* BiHgO2Br (C2/c, monoclinic): DD-r²SCANH with spin-orbit coupling computed band gap 3.22 eV
* Ti3Co3BeB2 (P-62m, hexagonal): r2SCAN meta-GGA computed band gap 0.00 eV
* KNaMn2O4 (C2/m, monoclinic): r²SCAN+rVV10 computed band gap 2.30 eV
* CuCd2InSe4 (I-42m, tetragonal): r²SCAN+rVV10 computed band gap 0.29 eV [experiment: CuCd2InSe4 (alloy, F-43m): band gap = 1.05 eV]
* (ClO2F)2(Cl2)(ClF3)2 (P-1, triclinic): HSE06 hybrid DFT computed band gap 3.97 eV
* CsCuFeF6 (P21, monoclinic): r²SCAN+rVV10 computed band gap 1.04 eV
* La4C2Cl5 (Immm, orthorhombic): DFT (PBEsol) computed band gap 0.00 eV
* double perovskite Cs2CuSbCl6: HSE06 hybrid DFT computed band gap 1.66 eV [experiment: Cs2CuSbCl6 (double perovskite, Fm-3m): optical gap = 1.5 eV (film, 298 K, direct, UV-Vis Tauc plot)]